Computed values

crystal, symmetry, case, theory, result, lab value
diamond-cubic Ge, Fd-3m, -, GGA-PBE, mean atomic volume 24.0 Å3/atom, volume 22.63 Å³/atom (diffraction)
LiGa2, "Fm-3m, #225", on the lattice of AuGa2, GGA-PBEsol, N(E) within ~0.2 eV of EF 0.410 states/eV per atom; mean Fermi speed 11.33 10⁵ m/s; shear modulus (VRH average) 1.05 GPa; Hill Young's modulus EH 3.10 GPa; elastic constant C11 24.96 GPa; elastic constant C12 23.28 GPa, -
LiBC, "P63/mmc, #194", -, CHGNet 0.3.0 (machine-learned potential), mean atomic volume 7.8 Å3/atom, -
Mg3Sb2, P-3m1, -2% uniaxial strain along [11-20], MACE-MPA-0 (machine-learned potential), ΔE vs. the undeformed cell 1.477 meV per atom; axial stress under uniaxial loading (tensile positive) -0.884 GPa, -